DFT results

tetragonal V5RuGe2 (space group P-4m2, no. 115) | DFT-r2SCAN | ΔHf: -0.48 eV per atom
cubic sodium hexafluoroplatinate(IV) (space group Fm-3m, no. 225) | DFT-PBEsol | ΔHf: -1.99 eV per atom
Si2ClF5 (space group I4mm) | SevenNet-0 (machine-learned potential) (remark: doubtful: it relaxed to a cell whose proportions differ from the given one's by over 8%) | ΔHf: -2.28 eV per atom
cubic NbRuCuAl (space group F-43m, no. 216) | DFT-PBEsol | volume: 14.2 A^3/atom
orthorhombic Ti2TaAl5 (space group Pmmm, no. 47) | MACE-MPA-0 (machine-learned potential) | ΔHf: -0.37 eV per atom
tetragonal WPd4 (space group I4/m, no. 87) | r²SCAN+SOC | volume: 14.8 A^3/atom
rhombohedral Cd2Zn5S4Se3 (space group R3m, no. 160) | PET-OMAD-S (machine-learned potential) | ΔHf: -0.68 eV per atom
rhombohedral Sr3Sc4O9 (space group R3, no. 146) | DFT-r2SCAN | ΔHf: -3.53 eV per atom
rhombohedral PtNi (space group R-3m, no. 166), (11-20) biaxial strain, ε = -1% | optB86b-vdW | density of electronic states g(E) within roughly 0.2 eV on either side of the Fermi level: 1.491 states/eV per atom | mean Fermi speed: 3.252 10⁵ m/s | spin polarisation in the vicinity of the Fermi level: -60.88 % | largest local spin magnetic moment μ_spin: 0.741 Bohr magnetons [measured: unstrained Ni0.5Pt0.5 (alloy, Fm-3m): ordered moment 0.28 μB (for Ni, magnetic diffuse neutron scattering)]
tetragonal V2Pd (space group P4/nmm, no. 129) | DFT-PBEsol | lowest zone-center optical phonon frequency (negative if imaginary): 87.96 cm-1
tetragonal Zn2YSi2 (space group P4/mmm, no. 123) | PET-MAD-S 1.6 (machine-learned potential) | volume: 17.2 A^3/atom
tetragonal germanium(IV) sulfide (space group P42/nmc, no. 137) | r²SCAN+D3(BJ) (remark: without LO-TO splitting) | maximum zone-center phonon frequency (no LO-TO splitting): 464 cm-1
tetragonal Ti3NbRu4 (space group P4/mmm, no. 123) | DFT-PBEsol | ΔHf: -0.62 eV per atom
trigonal LaPt2ZnSi2 (space group P-3m1, no. 164) | DFT-r2SCAN | volume: 18.2 A^3/atom
rhombohedral Bi4S3 (space group R-3m, no. 166) | HISS+SOC | theoretical energy gap: 0.00 eV
cubic WPt3 (space group Pm-3m, no. 221) | HSE03 | volume: 15.2 A^3/atom
orthorhombic ordered In0.2Ga0.2Al0.6As (space group Imm2, no. 44), cell parameters taken from InGaAl3P5 | DD-r²SCANH | theoretical energy gap: 2.05 eV
rhombohedral ordered Cd0.5Zn0.5Ga2O4 (space group R3m, no. 160) | DFT-PBEsol | ΔHf: -1.71 eV per atom
tetragonal LaRh2Ge2 (space group I4/mmm, no. 139) | MACE-MPA-0 (machine-learned potential) | ΔHf: -0.92 eV per atom
orthorhombic palladium(IV) fluoride (space group Fdd2, no. 43), (001) in-plane biaxial strain of +2.4%, no out-of-plane cell relaxation | DFT-HSE06 | theoretical Eg^dir: 2.929 eV
monoclinic Ga3Al2N4Sb (space group Cm, no. 8) | DFT-r2SCAN | volumetric mass density: 5.473 g/cm3 | ⟨dNN⟩: 2.012 angstrom | unit cell dimension a: 11.15 angstrom | b-axis length: 3.319 angstrom | lattice constant c: 8.348 angstrom | β (conventional cell): 120.0 deg
NbTaW2Mo4 (space group P4/mmm) | DFT-HSE06 (remark: doubtful: it includes the strain energy of another functional's geometry) | ΔHf: -0.13 eV per atom
hexagonal TiWRuC (space group P-6m2, no. 187) | DFT-HSE06 | ΔHf: -0.41 eV per atom
Mo3B4 (space group Immm) | SevenNet-l3i5 (machine-learned potential) (remark: without LO-TO splitting) | maximum zone-center phonon frequency (no LO-TO splitting): 685 cm-1
In2GaBSb2P2 (space group Pmm2) | DFT-r2SCAN | density of electronic states g(E) within roughly 0.2 eV on either side of the Fermi level: 0.133 states/eV per atom
trigonal Ga2Al4N5P (space group P3m1, no. 156), (11-20) biaxial strain, ε = +0.75% | DFT-r2SCAN | theoretical energy gap: 0.00 eV
tetragonal NbZnPt2 (space group P4/mmm, no. 123) | DFT-r2SCAN | density of electronic states g(E) within roughly 0.2 eV on either side of the Fermi level: 0.697 states/eV per atom | mean Fermi speed: 3.629 10⁵ m/s
orthorhombic CsKPdCl4 (space group Pmmm, no. 47), (001) in-plane biaxial strain of +3%, no out-of-plane cell relaxation | DFT-PBEsol (remark: without LO-TO splitting) | maximum zone-center phonon frequency (no LO-TO splitting): 329 cm-1
Sc3AlN4 (space group R-3m) | DFT (LDA) | volume: 10.2 A^3/atom
tetragonal Ba3STe2 (space group I4/mmm, no. 139) | DFT-PBEsol (remark: without LO-TO splitting) | maximum zone-center phonon frequency (no LO-TO splitting): 181 cm-1
orthorhombic BaMg2S3 (space group Immm, no. 71) | DFT-PBEsol | mh* (harmonic average over directions): 0.486 m_0 | Voigt–Reuss–Hill shear modulus: 32.52 GPa | Young's modulus (Voigt–Reuss–Hill average): 82.34 GPa | VRH Poisson's ratio: 0.266 | longitudinal sound velocity vl (polycrystalline): 5.423 km s⁻¹
In3AlNSb3 (space group Amm2) | HISS | volume: 27.4 A^3/atom